LiZnP (space group P63mc) | PET-OMAD-S (machine-learned potential) (remark: without LO-TO splitting) | top zone-centre optical mode 340 cm^-1; vs observed: LiZnP (F-43m): highest zone-centre phonon 363 cm⁻¹ (Raman scattering)
Al2CO (space group I-42d) | DFT (PBEsol) | lowest q = 0 optical phonon frequency ν_opt (minus sign if imaginary) 265.4 cm^-1 | average high-frequency dielectric constant 5.718 | mean long-wavelength refractive index 2.391 | birefringence (n_e − n_o) -0.041; vs observed: Al2CO (hexagonal, P63mc): refractive index 2.16 (at 589 nm, along c)
ScPd4Au (space group F-43m) | hybrid DFT (HSE06) | theoretical bandgap 0.0 eV
Li2PbI4 (space group C2/m) | AM05 (remark: doubtful) | average high-frequency dielectric constant 4.389 | mean long-wavelength refractive index 2.095
TaWSi2C4 (space group P3m1) | SG4 | mean atomic volume 12 Å^3/atom
KRbLaBiSe4 (space group P2/m) | DFT (r2SCAN) (remark: doubtful) | electron band mass 0.38 m0
TlS3Cl (space group R3m) | TM | theoretical bandgap 1.7 eV
Si4C3Ge (space group P-43m), +3% biaxial strain in the (001) plane, other dimensions held | DFT (PBEsol) (remark: doubtful) | phonon-induced electrical resistivity parallel to the basal plane at 300 K 45.15 μΩ cm | ρ_ph(300 K) along c 50.00 μΩ cm | λ_e-ph 0.199 | mean free path of electrons at 300 K 14.61 nm
MgHgO2 (space group R-3m) | DFT-LDA | formation energy per atom -1.8 eV/atom
TaZrC2 (space group Pmmn) | DFT (r2SCAN) | N(E) within ~0.2 eV of E_F 0.261 states/eV per atom
Ti2Sn (space group P63/mmc) | DFT (PBEsol) (remark: doubtful: the average over energy may be far from the value at the Fermi level itself, and can even change the other way) | N(E) within ~0.2 eV of E_F 0.604 states/eV per atom
CeFeCoP2 (space group I-4m2) | DFT (PBEsol) (remark: doubtful) | N(E) within ~0.4 eV of E_F 1.728 states/eV per atom | highest zone-center phonon frequency of the computed cell 413.4 cm^-1
WPO4 (space group Amm2) | hybrid DFT (HSE06) | mean atomic volume 15 Å^3/atom
Pb4GeSn3 (space group Amm2) | DFT (r2SCAN) | a-axis lattice constant 4.702 Å | b lattice parameter 9.325 Å | cell length c 13.46 Å | density 7.076 g/cm^3 | mean nearest-neighbour (NN) spacing 2.822 Å | minimum first-shell distance around Pb 2.820 Å
LaPrSc2Pt4Zn2 (space group C222) | DFT (r2SCAN) | formation energy per atom -1.1 eV/atom
RbPbI3 (space group I4/mcm) | DD-r2SCANH | theoretical min. direct gap 2.775 eV